Computed values

| Crystal | Symmetry | System | Theory | Result | expt. |
|---|---|---|---|---|---|
| Rh2Cu7 | No. 162 | - | SevenNet-l3i5 (machine-learned potential) | incompressibility 155 GPa | - |
| KPH | P1 | +3% uniaxial strain along [100], other dimensions held | evGW0@r2SCAN | theoretical E_g^dir 4.157 eV | - |
| CuAlF4 | No. 215 | external pressure of 4 GPa | PBEsol | volume per atom 12.8 A^3/atom | - |
| WO3 | No. 182 | - | SCAN | volume per atom 11.8 A^3/atom | WO3 (P21/c): volume = 13.24 Å³/atom (diffraction) |